crystal & symmetry & case & theory & remark & result & expt. \\
\hline
WMoGa & I4mm & - & LDA & - & energy of formation 0.00 eV per atom & - \\
As2BaCuSr & Cmc2_1 & - & PBEsol & - & density of states within about 0.2 eV of the Fermi level 0.615 states/eV per atom; shear modulus (Hill average) 22.18 GPa; Young's modulus (Hill average) 57.25 GPa; Poisson's ratio (Hill average) 0.291; longitudinal speed of sound in a polycrystal 3.732 km/s; transverse speed of sound in a polycrystal 2.028 km/s & - \\
Al2BP3 & P3m1 & uniaxially strained by +1% along [0001] & HSE06 & - & computed band gap 1.76 eV & - \\
KSe2Y & P-3m1 & - & PBEsol & - & volume 28.6 Å³ per atom & - \\
Mg2Sc6C & Fm-3m & on the lattice of Mg2Sc6O & LAK & - & density of states within about 0.2 eV of the Fermi level 0.837 states/eV per atom & - \\
AlCdInO4 & R3m & - & PBEsol & - & energy of formation -1.94 eV per atom & - \\
TiNi2Si2 & P4/mbm & - & LDA & doubtful: it includes the strain energy of another functional's geometry & energy of formation -0.61 eV per atom & - \\
IrTi4Zn3 & P4/mmm & - & vdW-DF-cx & - & density of states within about 0.2 eV of the Fermi level 0.845 states/eV per atom & - \\
Cu2O4Si & I-42d & under biaxial strain of -0.8% in the (001) plane & r2SCAN & - & net moment 0.29 μB per atom & - \\
HfNb3P2 & I4mm & - & r2SCAN & - & volume 16.5 Å³ per atom & - \\
As2AuIn3Te2 & P-4m2 & at p = 2 GPa & OFR2 & - & computed band gap 0.00 eV & - \\
Cs4GaI5 & I4 & - & r2SCAN0 & - & computed band gap 4.88 eV & - \\
L10 AuCu & - & uniaxially strained by -1.6% along [001] & HSE06 & doubtful & mean Fermi velocity 12.46 10⁵ m/s & - \\
YAg5Sb & P4/mmm & - & r2SCAN & - & density of states within about 0.2 eV of the Fermi level 0.479 states/eV per atom & - \\
Au2In2SbSn & R3m & - & SCAN & - & density of states within about 0.2 eV of the Fermi level 0.286 states/eV per atom & - \\
TaV10Zr & C2/m & - & r2SCAN+SOC & - & density of states within about 0.4 eV of the Fermi level 1.557 states/eV per atom & - \\
CdPb2SSe2 & Imm2 & - & LDA & doubtful: it includes the strain energy of another functional's geometry & energy of formation -0.49 eV per atom & - \\
Pt & I4/mmm & - & GFN1-xTB (tight binding) & - & volume 17.4 Å³ per atom & Pt (Fm-3m): volume = 15.09 Å³/atom (diffraction) \\
S & P3_221 & uniaxially strained by +0.75% along [0001] & HSE06+D3 & - & lattice constant a 8.022 Å; lattice constant c 4.359 Å; density 1.972 g/cm³; mean distance to the nearest neighbour 2.044 Å; shortest distance from S to its first shell of neighbours 2.043 Å; longest distance from S to its first shell of neighbours 2.048 Å & unstrained S (α, orthorhombic, Fddd): density = 2 g/cm³ \\
GaAl2N3 & I4/mmm & +1.6% biaxial strain in the (001) plane, other dimensions held & r2SCAN & - & mean distance to the nearest neighbour 2.030 Å; shortest distance from Ga to its first shell of neighbours 2.084 Å; longest distance from Ga to its first shell of neighbours 2.088 Å & - \\
Fe5Li & P4/mmm & - & PET-OMat-S (machine-learned potential) & - & elastic constant C11 257.4 GPa; elastic constant C12 24.41 GPa; elastic constant C13 51.18 GPa; elastic constant C33 167.0 GPa; elastic constant C44 39.09 GPa & - \\
Au3Pd5Pt4 & Cm & - & PBEsol & doubtful & energy of mixing from PtPd2 and PtAu2 in the P-3m1 structure -20.80 meV/atom & - \\
Mg2O6SrW & C2/m & at the lattice parameters of Cd2SrWO6 & DD-RSH-CAM+SOC & - & computed band gap 5.11 eV & - \\
CuPtVW & Pmmm & - & HSE12s & - & density of states within about 0.2 eV of the Fermi level 0.639 states/eV per atom; mean Fermi velocity 4.828 10⁵ m/s & - \\